DFT results

According to LDA, Ga3P2Sb (P3m1) has a volume of 22.5 Å³ per atom. At the CHGNet 0.3.0 (machine-learned potential) level, Sc2O3 (No. 167) shows a volume of 11.9 Å³ per atom. When Sc2O3 (Ia-3) is measured, the volume is 11.80 Å³/atom (diffraction). At the GFN1-xTB (tight binding) level, body-centered cubic Ti shows a volume of 17.7 Å³ per atom. Measurements on Ti (Im-3m) find a volume of 17.68 Å³/atom (298 K, diffraction). According to WC, RuZrMo4N6 (No. 156) has a volume of 10.2 Å³ per atom. According to PBEsol, RbKO (P4/nmm) has a volume of 23.5 Å³ per atom. At the PBE level, Cs2BaPbCl6 (No. 123) shows a volume of 41.1 Å³ per atom. At the PBEsol level, Pt2Pd3Ge2Si3 (P3m1) (at 5 GPa) shows a volume of 16.0 Å³ per atom. At the LDA level, TaCu (No. 187) shows a volume of 14.5 Å³ per atom. According to LAK, Sr4Bi3 (I-43d) (+2.4% uniaxial strain along [111]) has a volume of 39.6 Å³ per atom. When unstrained Sr4Bi3 (I-43d) is measured, the volume is 36.81 Å³/atom (diffraction). At the RPBE level, cubic BaZrO3 (Pm-3m) (+3% biaxial strain in the (001) plane) shows a volume of 16.2 Å³ per atom. Experimentally, unstrained BaZrO3 (Pm-3m) has a volume of 14.73 Å³/atom (diffraction). According to PBE, Ca2InN (No. 63) has a volume of 22.5 Å³ per atom. As measured, Ca2InN (Cmcm) has a volume of 22.16 Å³/atom (diffraction). At the PBE level, 2H-CuAlO2 (No. 194) shows a volume of 10.2 Å³ per atom. As measured, it has a volume of 9.99 Å³/atom (diffraction). At the LDA level, BiSb (No. 160) shows a volume of 32.0 Å³ per atom. At the PBEsol level, CoCu (P63/mmc) (+0.8% uniaxial strain along [1-100]) shows a volume of 10.9 Å³ per atom. At the PBE+D3 level, HgTe (F-43m) shows a volume of 36.1 Å³ per atom. In experiments on it, the volume is 33.70 Å³/atom (diffraction). According to SevenNet-l3i5 (machine-learned potential), ZrCuSiAs (P4/nmm) has a volume of 16.4 Å³ per atom.